With GGA-PBE, we obtain for YBe₂N₂Cl (space group P-6m2) ((0001) in-plane biaxial strain of +1.6%) an effective mass of electrons of 1.11 m0.

Calculations on FeNi (space group Pm-3m) with SevenNet-0 (machine-learned potential) (remark: without LO-TO splitting) yield a highest phonon wavenumber at q = 0 (without LO–TO splitting) of 275 1/cm.

With GGA-PBEsol, we obtain for NbAlPb₂O₆ (space group P4/mmm) a cell volume per atom of 12.1 Å³ per atom.

With GGA-PBE, we obtain for Bi₂Mn₂Ba (space group I4/mmm) ((100) in-plane biaxial strain of +3.6%) a magnetization M of 0.00 μB/atom.

With DFT-LDA, we obtain for HgZnI₄ (space group P-4m2) (+2.4% biaxial strain parallel to (001), zero out-of-plane strain) a calculated electronic band gap of 1.29 eV.

With WC, we obtain for BaMg2Bi2 (space group P-3m1) a calculated direct band gap of 0.512 eV.

With GGA-PBE, we obtain for a two-dimensional structure of Zr₂SnHfTe₈ (remark: doubtful) a workfunction of 5.05 eV.

Calculations on TaZr₂C₃ (space group I4/mmm) with GGA-PBE yield a ρλ product along [001] of 12.82 10⁻¹⁶ Ω m².

With SCC-DFTB+LJ (tight binding), we obtain for a two-dimensional structure of carbon (remark: without LO-TO splitting) a highest phonon wavenumber at q = 0 (without LO–TO splitting) of 1779 1/cm.

Calculations on Cs2S3 (space group Cmc21) (+3.6% shear strain between [010] and [001]) with GGA-PBEsol yield an effective mass of electrons of 0.65 m0.

With SevenNet-0 (machine-learned potential), we obtain for SnGeSeS₃ (space group P1) (uniaxial strain ∥ [001]: -0.5%) a cell volume per atom of 28.7 Å³ per atom.

Calculations on Mo₁₀Ge₃Si₃ (space group Fmm2) (uniaxial strain ∥ [100]: -2.4%) with PBE+D2 yield a N(E) within ~0.4 eV of EF of 0.667 states/eV per atom.

With GGA-PBE, we obtain for AgS (space group F-43m) (lattice fixed to that of AgSe) a N(E) within ~0.2 eV of EF of 1.155 states/eV per atom and a mean carrier speed at the Fermi energy of 3.825 10⁵ m/s.

Calculations on lanthanum diantimonide (space group Cmcm) with GGA-PBEsol yield a maximum first-shell bond length around lanthanum of 3.653 angstrom.

With GGA-PBEsol, we obtain for Al₄AsPN₂ (space group P-42m) an incompressibility of 119 GPa.

With GGA-PBEsol, we obtain for a two-dimensional structure of TiPSe₃ (lattice fixed to that of TiPS₃) an average nearest-neighbor distance of 2.280 angstrom, a distance between the outermost atomic planes of 3.518 angstrom and a Se-site bond distance averaged over the first neighbor shell of 2.208 angstrom.

With MACE-MPA-0 (machine-learned potential), we obtain for Co₂PBr (space group P-6m2) (-1.5% biaxial strain parallel to (0001), zero out-of-plane strain) a ΔE vs. the undeformed cell of 3.383 meV atom⁻¹ and an avg. in-plane stress (+ = tension) of -2.385 GPa.

With GGA-PBEsol, we obtain for Sn₉Si₇ (space group Cmm2) (+1.6% biaxial strain parallel to (001), zero out-of-plane strain) a N(E) within ~0.4 eV of EF of 0.088 states/eV per atom, a ΔE vs. the undeformed cell of 5.207 meV atom⁻¹ and an avg. in-plane stress (+ = tension) of 1.983 GPa.

Calculations on VHfO₄ (space group P2₁/c) (uniaxial strain ∥ [010]: -0.8%) with GGA-PBEsol yield a cell volume per atom of 11.0 Å³ per atom.

With GGA-PBEsol, we obtain for AlInAsSb (space group P3m1) a heat of formation of -0.17 eV/atom.

With DFT-LDA, we obtain for LiNbO2 (space group P63/mmc) (-2.4% uniaxial strain along [0001]) an effective mass of electrons of 1.54 m0.

Calculations on BiTl₃F₆ (space group Fm-3m) with SevenNet-l3i5 (machine-learned potential) yield a heat of formation of -2.02 eV/atom.

Calculations on CdPbSSe (space group R3m) with GGA-PBE yield a cell volume per atom of 25.1 Å³ per atom.

Calculations on GaCuOTe (space group P3m1) (under 1.5 GPa pressure) with SCAN yield a N(E) within ~0.2 eV of EF of 0.448 states/eV per atom and a mean carrier speed at the Fermi energy of 4.753 10⁵ m/s.

Calculations on Ga6P5As (space group P3m1) (-1% biaxial strain in the (0001) plane) with GGA-PBE yield a ΔE vs. the undeformed cell of 2.465 meV atom⁻¹ and an avg. in-plane stress (+ = tension) of -1.861 GPa.

With GGA-PBEsol, we obtain for VRuSi (space group F-43m) an elastic constant C44 of 46.78 GPa, an intraband plasma frequency ωp (isotropic average) of 4.330 eV, a direction-averaged resistivity scaling figure of merit (ρ0λ) of 7.439 10⁻¹⁶ Ω m², an isotropic Poisson ratio (VRH) of 0.409, a longitudinal acoustic velocity (polycrystalline average) of 6.162 km s⁻¹ and a polycrystalline transverse sound velocity of 2.418 km s⁻¹.

In the lab, GaSb (F-43m) shows a highest zone-centre phonon of 226 cm⁻¹ (by Raman scattering, on a bulk sample). Calculations on zinc-blende GaSb (space group F-43m) (+1% uniaxial strain along [111]) with DFT-LDA (remark: without LO-TO splitting) yield a highest phonon wavenumber at q = 0 (without LO–TO splitting) of 228 1/cm.

With GGA-PBEsol, we obtain for Ta₃SbN₄O₄ (space group Cm) a cell volume per atom of 13.6 Å³ per atom.

Calculations on Cu₅Ni (space group R-3m) with MACE-MPA-0 (machine-learned potential) yield a heat of formation of 0.42 eV/atom.

Calculations on AlSc₂InO₆ (space group R3) ((0001) in-plane biaxial strain of +1.5%) with HSE yield a calculated electronic band gap of 5.20 eV.

With HSE06@PBE, we obtain for Sr₆Li₂SbAsO₁₂ (space group R-3) ((11-20) in-plane biaxial strain of -0.8%) a calculated direct band gap of 5.293 eV.

With PBEsol+D3(BJ), we obtain for AlGa₃Sb₄ (space group Cm) (+2.4% biaxial strain parallel to (001), zero out-of-plane strain) a ΔE vs. the undeformed cell of 12.76 meV atom⁻¹ and an avg. in-plane stress (+ = tension) of 2.841 GPa.